First-principles data

DFT-PBE run on HfSi2O6 (C222), at 3 GPa finished: volume = 16.6 A^3/atom
DFT-PBE run on TiO2 (titanium dioxide) (P3_221), in the SnO2 lattice finished: static dielectric constant = 8.5; vs experiment: unstrained TiO2 (rutile, P42/mnm): static permittivity 173 (single crystal, along the principal crystal axis)
DFT (LDA) run on Pb3SnTi2O9 (Cm), -1% uniaxial strain along [010] (remark: doubtful: the cell may not be fully relaxed) finished: unit-cell parameter a = 9.831 Å, lattice parameter c = 6.857 Å, crystallographic density Dx = 8.782 g/cm3, mean nearest-neighbour distance = 2.012 Å, shortest O–neighbor distance in the first coordination shell = 1.809 Å, maximum distance from O to its first-shell neighbors = 2.106 Å
SCAN run on Ge2HfO6Zr (Amm2) finished: hole conductivity effective mass (directional harmonic mean) = 0.805 m0
PBE+D3(BJ) run on BiAs3SeTe5 (Cm), on the lattice of BiSb3SeTe5 finished: density of states at the Fermi energy = 0.085 states/eV per atom
DFT-PBE run on NbO6Sn2 (P-3m1) finished: lowest ω_opt(Γ) (< 0 if imaginary) = -43.35 cm^-1
DFT-PBEsol run on NbS2 (niobium disulfide) (I4_1/amd) finished: electronic density of states near the Fermi level (within about 0.2 eV) = 0.367 states/eV per atom
DFT (LDA) run on ordered TiSe0.5S0.5 (Pmm2), (010)-plane biaxial strain: +2.4% finished: volume = 15.6 A^3/atom
PET-OMAD-S (machine-learned potential) run on Mg2GePBr3 (P4/mmm) finished: E_form = -0.89 eV/atom
PW91 run on O4SnZr (Cmmm) finished: hole conductivity effective mass (directional harmonic mean) = 1.620 m0
DFT-PBE run on Ba2SrHfTi2O9 (Cmmm), +2% biaxial strain in the (001) plane finished: calculated energy gap = 2.02 eV
HSE06@PBE run on GeAsSe, sheet, +2% uniaxial strain in its plane, at right angles to a shortest lattice vector, other dimensions held finished: calculated direct gap Eg,dir = 2.437 eV
DFT-PBEsol run on AsFeInN (P3m1) finished: lowest ω_opt(Γ) (< 0 if imaginary) = 20.43 cm^-1
DFT-PBEsol run on rock-salt cerium monotelluride, (001)-plane biaxial strain: +1.5%, cell clamped out of plane finished: electronic density of states near the Fermi level (within about 0.2 eV) = 3.986 states/eV per atom, average Fermi velocity = 0.964 10⁵ m/s, spin polarization near EF = 76.95 %, highest spin moment of any atom = 0.859 μB, energy difference ΔE with respect to the unstrained lattice = 6.946 meV/atom, ⟨σ∥⟩ (tension positive) = 2.279 GPa; vs experiment: unstrained CeTe (Fm-3m): ordered moment 0.3 μB (for Ce, at a low temperature)
HSE06@PBE run on marcasite-type ruthenium ditelluride, +1.2% strain applied along the [100] axis finished: calculated energy gap = 0.85 eV; vs experiment: unstrained RuTe2 (phase not stated): band gap 0.25 eV
DFT-PBE run on NiZn (Pm-3m), on the lattice of AgZn finished: electronic density of states near the Fermi level (within about 0.2 eV) = 0.715 states/eV per atom, average Fermi velocity = 3.920 10⁵ m/s, highest spin moment of any atom = 0.000 μB
DFT-PBE run on GeNi2Ru (Fm-3m) (remark: without LO-TO splitting) finished: ω_max(Γ) = 186 cm^-1
GFN1-xTB (tight binding) run on W2MoReS8 (P-6m2) (remark: doubtful: it relaxed to a cell whose proportions differ from the given one's by over 8%) finished: volume = 17.3 A^3/atom
DFT-PBE run on ordered Nb0.25Ta0.75P (Pm), +2.4% uniaxial deformation along [100], cell otherwise fixed finished: electronic density of states near the Fermi level (within about 0.2 eV) = 0.428 states/eV per atom, energy difference ΔE with respect to the unstrained lattice = 6.618 meV/atom, uniaxial normal stress (compression negative) = 5.351 GPa
DFT-PBE run on AgAl3 (P4/mmm), in the CoAl3 lattice (remark: doubtful) finished: ħω_p,c = 7.964 eV, bulk resistivity × MFP, c direction = 9.795 10⁻¹⁶ Ω m²
DFT-PBE run on TaV2W (Fm-3m) finished: elastic stiffness c44 = 46.90 GPa, Poisson's ratio (Voigt–Reuss–Hill average) = 0.379, aggregate compressional wave velocity VP = 4.778 km s⁻¹, shear sound speed (polycrystalline) = 2.110 km s⁻¹, θD from elastic constants = 285.8 K
PET-OMat-S (machine-learned potential) run on Co2OTe (P3m1), +3.6% strain applied along the [11-20] axis (remark: doubtful: it relaxed to a cell whose proportions differ from the given one's by over 8%) finished: volume = 17.5 A^3/atom
DFT-PBEsol run on InSbSe2Te, isolated sheet finished: unit-cell parameter a = 4.090 Å, mean nearest-neighbour distance = 2.835 Å, height difference Δz between the highest and lowest atoms = 6.615 Å, shortest Sb–neighbor distance in the first coordination shell = 2.794 Å, maximum distance from Sb to its first-shell neighbors = 2.979 Å
DFT-r2SCAN run on Al2IrMn (P4/mmm) (remark: doubtful: it includes the strain energy of another functional's geometry) finished: E_form = -0.62 eV/atom